Computed values

MgCu2TiTe4 (magnesium copper titanium telluride) (I-4) by MS2 → calculated smallest valence-to-conduction band gap at the same k-point 1.081 eV
Ba2BiTaO6 (barium bismuth tantalum oxide) (C2/m), (010)-plane biaxial strain: +3% by r²SCAN → calculated smallest valence-to-conduction band gap at the same k-point 2.822 eV; vs lab value: Ba2BiTaO6 (R-3): band gap = 3.2 eV (film, 40 nm, optical absorption)
triclinic CaGe2O5 by PBEsol → calculated smallest valence-to-conduction band gap at the same k-point 2.728 eV
Tl2SnCl6 (thallium tin chloride) (Fm-3m) by WC → calculated smallest valence-to-conduction band gap at the same k-point 2.396 eV
Rb2InBiBr6 (Fm-3m), on the lattice of Rb2InBiI6 by M06-2X → calculated smallest valence-to-conduction band gap at the same k-point 4.554 eV, median of the energy distribution of optical transitions 7.708 eV
monoclinic benzene (C6H6) (P21/c) by LDA → calculated smallest valence-to-conduction band gap at the same k-point 4.139 eV
ordered Ga0.4Sc0.6N (C2/m) by r2SCAN0 → calculated smallest valence-to-conduction band gap at the same k-point 3.778 eV
ordered AlSe0.5S0.5 (P2/m) by HSE06 → calculated smallest valence-to-conduction band gap at the same k-point 2.566 eV, hole effective mass mh* harmonically averaged over directions 0.805 m0
Ag6Si2O7 (P2/c) by r2SCAN0 → calculated smallest valence-to-conduction band gap at the same k-point 2.732 eV
CsPbH (cesium lead hydride) (P21/m) by HSE06 → calculated smallest valence-to-conduction band gap at the same k-point 0.766 eV
CTe2 (Pbcn), at 1.5 GPa by evGW0@r2SCAN → calculated smallest valence-to-conduction band gap at the same k-point 1.423 eV
C5H6IN3O2 (P212121), at 2 GPa by MN12-SX → calculated smallest valence-to-conduction band gap at the same k-point 2.506 eV; vs lab value: C5H6IN3O2 (P212121) at ambient pressure: optical gap = 2.53 eV (UV-Vis transmission cutoff)
C10H16N2O3Se4 (C2/c) by HSE06+D3(BJ) → calculated smallest valence-to-conduction band gap at the same k-point 3.470 eV
FrNa2Ag3Sb2 (R-3m) by HSE06 → calculated smallest valence-to-conduction band gap at the same k-point 1.171 eV
Al4S2Se3Te (Pm) by PBEsol+D3(BJ)+SOC (remark: doubtful: the gap is so narrow that the bands may be crossed or inverted) → calculated smallest valence-to-conduction band gap at the same k-point 0.513 eV
Lu2C2N4O (C2/c), (001)-plane biaxial strain: -0.5% by HSE06 → calculated smallest valence-to-conduction band gap at the same k-point 5.146 eV, elastic strain energy 0.507 meV per atom, average of the two in-plane principal stresses (tension taken as positive) -1.186 GPa